{"compound": "CsO", "space_group": "Immm", "system": "under uniaxial strain of +1% in the [001] direction", "method": "WC", "mean electron effective mass [electron masses]": 0.57}
{"compound": "LiIrSc2", "space_group": "Fm-3m", "method": "DFT-r2SCAN", "lowest optical phonon at the zone centre (negative if imaginary) [cm⁻¹]": 149.0}
{"compound": "CaCuF3", "space_group": "P2/m", "method": "DFT-PBE", "formation energy [eV per atom]": -2.6}
{"compound": "In6AlAs7", "space_group": "I-4m2", "system": "under uniaxial strain of -4.5% in the [110] direction", "method": "DFT-PBEsol", "volume [Å³ per atom]": 27}
{"compound": "TiIrSi2", "space_group": "P21/m", "system": "(001)-plane biaxial strain: -1%", "method": "DFT-r2SCAN", "density of states within about 0.2 eV of the Fermi level [states/eV per atom]": 0.505, "energy relative to the unstrained cell [meV/atom]": 2.348, "mean in-plane stress, positive in tension [GPa]": -2.431}
{"compound": "InGaZnO4", "space_group": "R3m", "system": "under uniaxial strain of -1% in the [0001] direction", "method": "DFT-PBEsol", "remark": "doubtful", "hole mass (harmonic mean over directions) [m_e]": 1.024}
{"compound": "IrWO5", "space_group": "Amm2", "method": "PBE+rVV10L", "density of states within about 0.2 eV of the Fermi level [states/eV per atom]": 0.244}
{"compound": "hexagonal CdS", "method": "SevenNet-l3i5 (machine-learned potential)", "volume [Å³ per atom]": 26, "measured": "volume 25.12 Å³/atom (diffraction)"}